| Compound | Space group | Case | lab value | Theory | Result |
|---|---|---|---|---|---|
| MgBi4O8 | P-1 | - | - | r²SCAN | lowest zone-center optical phonon frequency (negative if imaginary) 48.47 cm^-1 |
| Rb2MgSnSe4 | I-4 | - | - | PET-OMAD-S (machine-learned potential) | lowest zone-center optical phonon frequency (negative if imaginary) 33.32 cm^-1 |
| intermetallic MoPt2Au2 | P-3m1, No. 164 | - | - | HSE06 | lowest zone-center optical phonon frequency (negative if imaginary) 31.88 cm^-1 |
| 2H-SnS2 | P-3m1 | +0.75% shear strain between [1-100] and [0001] | SnS2 (P-3m1): thermal conductivity 3.45 W/(m K) (nanostructure, 16 nm, in the basal plane, 295 K, microfabricated thermoelectric measurement platform) | rev-vdW-DF2 | lowest zone-center optical phonon frequency (negative if imaginary) 193.5 cm^-1; mean phonon thermal conductivity κph at a temperature of 300 K 9.436 W/m·K; κL (⊥ c, 300 K) 13.08 W/m·K; directionally averaged lattice thermal conductivity at 300 K without isotope scattering 9.618 W/m·K |
| intermetallic PdCu | C2/m, No. 12 | at the lattice parameters of PdAu | - | PBEsol | lowest zone-center optical phonon frequency (negative if imaginary) 70.66 cm^-1 |
| C1 Hf3 O2 | Immm, No. 71 | - | - | PBEsol | lowest zone-center optical phonon frequency (negative if imaginary) 63.37 cm^-1 |
| Ta7Pt | I4/mmm | - | - | PBEsol | lowest zone-center optical phonon frequency (negative if imaginary) 104.9 cm^-1 |
| Cd1 Cl2 F2 Rb2 | I4/mmm, No. 139 | - | - | AM05 | lowest zone-center optical phonon frequency (negative if imaginary) 55.28 cm^-1 |
| intermetallic Ca3MgCu2 | P4/mmm, No. 123 | (100) in-plane biaxial strain of +1%, no out-of-plane cell relaxation | - | HSE06 | lowest zone-center optical phonon frequency (negative if imaginary) 64.60 cm^-1 |
| strontium calcium oxide SrCaO2 | P4/mmm, No. 123 | - | - | PET-OMAD-S (machine-learned potential) | lowest zone-center optical phonon frequency (negative if imaginary) 116.6 cm^-1 |
| NiAs-type PtSn | P6_3/mmc, No. 194 | (0001) biaxial strain, ε = -1.5% | - | SG4 | lowest zone-center optical phonon frequency (negative if imaginary) 87.70 cm^-1 |
| wurtzite-derived Zn2PN3 | - | uniaxial [100] strain of +2% | - | r²SCAN | lowest zone-center optical phonon frequency (negative if imaginary) 130.2 cm^-1; mean clamped-ion dielectric constant 5.035; n_avg (long-wavelength limit, mean over directions) 2.244 |
| Hg1 Se1 Te1 Zn1 | Cc, No. 9 | - | - | r²SCAN | lowest zone-center optical phonon frequency (negative if imaginary) 27.20 cm^-1 |
| intermetallic BaAg4La | F-43m, No. 216 | - | - | PET-OMat-S (machine-learned potential) | lowest zone-center optical phonon frequency (negative if imaginary) 50.11 cm^-1 |
| beta-ZrSi | Cmcm | +1% biaxial strain in the (010) plane | - | r²SCAN | lowest zone-center optical phonon frequency (negative if imaginary) 152.3 cm^-1 |
| titanium aluminum oxide TiAlO3 | R-3, No. 148 | (0001) biaxial strain, ε = +0.5% | - | r²SCAN | lowest zone-center optical phonon frequency (negative if imaginary) -590.2 cm^-1 |
| intermetallic Ta2NbIn | P4/mmm, No. 123 | - | - | PBEsol | lowest zone-center optical phonon frequency (negative if imaginary) 103.6 cm^-1; basal-plane resistivity due to electron-phonon scattering at 300 K 23.38 μΩ cm; c-axis electron-phonon resistivity at 300 K 41.66 μΩ cm; EPC constant λ 0.355; conduction-electron mean free path at 300 K 6.204 nm |
| Al1 As3 Ga3 P1 | Amm2, No. 38 | - | - | PBEsol | lowest zone-center optical phonon frequency (negative if imaginary) 59.25 cm^-1; mean phonon thermal conductivity κph at a temperature of 300 K 32.31 W/m·K; directionally averaged lattice thermal conductivity at 300 K without isotope scattering 32.87 W/m·K |
| HfWGa | Imma | - | - | PBEsol | lowest zone-center optical phonon frequency (negative if imaginary) 98.33 cm^-1; EPC constant λ 0.417; conduction-electron mean free path at 300 K 5.039 nm |
| Ge1 Mg3 N1 | Pm-3m, No. 221 | - | - | HSE06 | lowest zone-center optical phonon frequency (negative if imaginary) 165.9 cm^-1 |
| sodium lanthanum telluride NaLaTe2 | R-3m, No. 166 | - | - | r2SCAN+D4 | lowest zone-center optical phonon frequency (negative if imaginary) 88.78 cm^-1; mean clamped-ion dielectric constant 6.362; n_avg (long-wavelength limit, mean over directions) 2.522; signed birefringence (nε − nω) -0.283 |
| Bi1 Ca2 P2 Pb2 Sb1 Sr2 | Cm, No. 8 | - | - | HSE06 | lowest zone-center optical phonon frequency (negative if imaginary) 33.38 cm^-1 |
| Ti4ZrV3C4 | R3m | - | - | PET-OMAD-S (machine-learned potential) | lowest zone-center optical phonon frequency (negative if imaginary) 183.5 cm^-1 |
| Mg2BeHgS4 | R3m | - | - | PBEsol | lowest zone-center optical phonon frequency (negative if imaginary) 15.69 cm^-1 |